Computed values

formula & space group & observed & theory & remark & result \\
\hline
MgGa2Te3Se & P1 & - & HSE06 & - & theoretical E$_{g}$^dir 2.44 eV; theoretical E$_{g}$^SOC 2.12 eV; theoretical smallest direct gap including spin–orbit coupling (SOC) 2.18 eV \\
RbAg$_{3}$S$_{2}$ & C2/m, No. 12 & - & HSE06 & - & theoretical E$_{g}$^dir 1.23 eV; theoretical E$_{g}$^SOC 1.15 eV \\
CsYZnSe$_{3}$ & Cmcm, No. 63 & band gap = 2.29 eV ((001) face, optical), band gap = 2.29 eV (orthorhombic, single crystal, (001) face) & HSE06 & - & theoretical E$_{g}$^dir 3.12 eV; theoretical E$_{g}$^SOC 2.96 eV \\
Ba$_{3}$As$_{4}$ & Fdd2, No. 43 & - & HSE06 & - & theoretical E$_{g}$^dir 1.01 eV; theoretical E$_{g}$^SOC 1.00 eV \\
Na3TlIn2Br6 & C2/m & - & HSE06 & - & theoretical E$_{g}$^dir 3.27 eV; theoretical E$_{g}$^SOC 2.90 eV; theoretical smallest direct gap including spin–orbit coupling (SOC) 3.19 eV \\
La2PaPuN6 & P21/c & - & HSE06 & - & theoretical E$_{g}$^dir 1.92 eV \\
Rb2Sr(CO3)2 & R-3m & - & r2SCAN & - & theoretical E$_{g}$^dir 4.77 eV \\
Rb$_{2}$Cr$_{2}$SnSe$_{6}$ & C2/m, No. 12 & - & HSE06 & - & theoretical E$_{g}$^dir 1.94 eV; theoretical E$_{g}$^SOC 1.61 eV \\
C$_{8}$H$_{5}$N$_{5}$ & P$\bar{1}$, No. 2 & - & r2SCAN+rVV10 & - & theoretical E$_{g}$^dir 3.57 eV \\
Rb2Sn2BiP & P3m1 & - & HSE06 & - & theoretical E$_{g}$^dir 0.06 eV; theoretical E$_{g}$^SOC 0.05 eV; theoretical smallest direct gap including spin–orbit coupling (SOC) 0.07 eV \\
SrCa$_{2}$SnH$_{2}$ & Cmcm, No. 63 & - & HSE06 & - & theoretical E$_{g}$^dir 0.45 eV; theoretical E$_{g}$^SOC 0.41 eV; theoretical smallest direct gap including spin–orbit coupling (SOC) 0.41 eV \\
CsK$_{3}$Tl$_{2}$Cl$_{6}$ & C2/m, No. 12 & - & HSE06 & - & theoretical E$_{g}$^dir 5.06 eV; theoretical E$_{g}$^SOC 4.83 eV; theoretical smallest direct gap including spin–orbit coupling (SOC) 4.83 eV \\
PtGeS$_{4}$ & C2/m, No. 12 & - & HSE06 & - & theoretical E$_{g}$^dir 2.24 eV; theoretical E$_{g}$^SOC 1.99 eV; theoretical smallest direct gap including spin–orbit coupling (SOC) 2.27 eV \\
Ba$_{8}$Sb$_{5}$Br & I$\bar{4}$, No. 82 & - & r2SCAN+rVV10 & - & theoretical E$_{g}$^dir 1.19 eV; theoretical E$_{g}$^SOC 1.03 eV \\
NdZnAsO & P4/nmm, No. 129 & optical gap = 1.9 eV (roughly, at an unstated temperature, by optical measurement) & HSE06 & 4f levels left out & theoretical E$_{g}$^dir 1.61 eV \\
Cu2FeCrO4 & P-3m1 & - & HSE06 & - & theoretical E$_{g}$^dir 1.75 eV \\